Simulation summary

Formula & Space group & observed & Functional & Result \\
\hline
mullite-type Bi$_2$Ga$_4$O$_9$ & - & band gap 2.75 eV (powder) & r2SCANh & theoretical smallest direct gap 4.23 eV; mass density 7.20 g/cm³; decomposition energy ΔE$_d$ (compound minus competing phases) -23 meV atom⁻¹ \\
O$_6$PdSb$_2$ & P$\bar{3}$1m & - & r2SCAN & theoretical smallest direct gap 1.92 eV \\
NaPRa & P$\bar{6}$2m & - & r2SCAN & theoretical smallest direct gap 1.06 eV \\
FeLuO$_3$ & R3c & FeLuO3 (orthorhombic perovskite, Pnma): optical gap 2.06 eV (powder, UV-visible absorbance) & r2SCAN+U & theoretical smallest direct gap 3.04 eV \\
AgCo$_2$O$_4$ & C2/m & - & HSE06 & theoretical smallest direct gap 0.43 eV; mass density 6.85 g/cm³ \\
CaMgO$_6$Re$_2$ & Pmc2$_1$ & - & HSE06 & theoretical smallest direct gap 2.61 eV; mass density 8.01 g/cm³ \\
AsMnNa & P4/nmm & - & HSE06 & theoretical smallest direct gap 1.87 eV \\
GeLiS$_4$Sc & P4$_1$22 & - & HSE06 & theoretical smallest direct gap 2.03 eV \\
InN$_3$O$_6$ & R$\bar{3}$ & - & HSE06 & theoretical smallest direct gap 3.76 eV \\
O$_7$RuSnTe & C2 & - & r2SCAN+rVV10 & theoretical smallest direct gap 0.72 eV \\
Ba$_2$F$_8$Sn & C2/m & - & HSE06 & theoretical smallest direct gap 6.73 eV \\
Mg2SiO4 & I4/mmm & Mg2SiO4 (forsterite, Pnma): band gap 8.7 eV (300 K, normal-incidence specular reflectance) & r2SCAN & theoretical smallest direct gap 5.39 eV \\
Zn3Fe14O24 & Imm2 & - & r2SCAN+U & theoretical smallest direct gap 1.94 eV \\
triclinic BaNbSe5Zr & P-1, #2 & - & r2SCAN & theoretical smallest direct gap 0.18 eV \\
Li3AlF6 & P-3c1 & - & r2SCAN0 & theoretical smallest direct gap 12.18 eV; mass density 2.91 g/cm³; decomposition energy ΔE$_d$ (compound minus competing phases) -19 meV atom⁻¹ \\
Be$_3$Bi$_2$Cl$_{12}$ & Amm2 & - & HSE06 & theoretical smallest direct gap 3.08 eV \\
CsLiMgH4 & Cm & - & r2SCAN & theoretical smallest direct gap 3.83 eV \\
F$_8$HfMn & P4$_2$/mmc & - & r2SCAN & theoretical smallest direct gap 1.96 eV \\
TiGe2F9 & P-1 & - & r2SCAN & theoretical smallest direct gap 4.04 eV \\
BLaN$_2$ & R$\bar{3}$c & - & HSE06 & theoretical smallest direct gap 3.08 eV \\
F$_2$NP & Cmc2$_1$ & - & HSE06 & theoretical smallest direct gap 7.66 eV \\
InZrSbO6 & P321 & - & r2SCAN+rVV10 & theoretical smallest direct gap 3.63 eV \\
Fe$_2$IrMnO$_6$ & Ibca & - & HSE06 & theoretical smallest direct gap 1.77 eV; mass density 7.17 g/cm³ \\
FeHMnO$_3$ & P$\bar{3}$m1 & - & r2SCAN+U+rVV10 & theoretical smallest direct gap 1.31 eV \\